Crystal, Space group, Case, experiment, Method, Result
Ni8AuPdSn2, P3m1, -, -, PBEsol, density of electronic states g(E) within roughly 0.4 eV on either side of the Fermi level 1.187 states/eV per atom
AgF6KPt, P312, -2% biaxial strain in the (0001) plane, -, OFR2, strain-induced change in total energy 2.721 meV per atom; mean biaxial stress (tension positive) -1.077 GPa
hcp Ar, P63/mmc, -, "Ar (solid, Fm-3m): exciton binding energy = 2.36 eV (depends on the exciton model applied), refractive index = 1.29 (at 488 nm, 60 K)", HSE06+BSE, binding energy Eb of the lowest-energy direct exciton 2.526 eV; EX (lowest bright state) 7.653 eV; n_BSE(589 nm) 1.390
Al3Hg2, P-3m1, -, -, r²SCAN, V/N 20.9 Å^3/atom
hP12-WB2, P63/mmc, -, volume = 8.91 Å³/atom (diffraction), PET-OMAD-S (machine-learned potential), V/N 9.1 Å^3/atom
F2NbO, P4/mmm, -, -, r²SCAN, density of electronic states g(E) within roughly 0.2 eV on either side of the Fermi level 0.476 states/eV per atom; average vF 4.237 10⁵ m/s; polycrystalline shear modulus in the Voigt-Reuss-Hill approximation 55.48 GPa; aggregate Young's modulus Y (VRH) 147.5 GPa; elastic constant C11 310.2 GPa; elastic constant C12 24.91 GPa
Bi4Co3IrTi4, P-43m, -, -, HSE06, E_f -0.33 eV per atom
VClBr3, Pmn21, at 1 GPa, -, r2SCAN+D3(BJ), largest Cl–ligand distance in the first coordination shell 2.135 angstrom; volumetric strain -8.394 %
Ta5Al2C3, R-3m, -, -, SG4, density of electronic states g(E) within roughly 0.2 eV on either side of the Fermi level 0.193 states/eV per atom
GaPbRh2Y, P4/nmm, -, -, PBEsol, ρ 9.697 g/cm3; average nearest-neighbor distance 2.678 angstrom; lattice parameter a 4.157 angstrom; cell length c 11.33 angstrom; mean bond length between the Pb site and its 5 nearest neighbours 2.643 angstrom
NiAs-type NbS, P63/mmc, started as NiAs type, -, rSCAN, density of electronic states g(E) within roughly 0.2 eV on either side of the Fermi level 0.658 states/eV per atom; average vF 5.418 10⁵ m/s
AgCaITe, R-3m, -, -, rev-vdW-DF2, harmonic mean of the directional hole effective masses 0.502 m0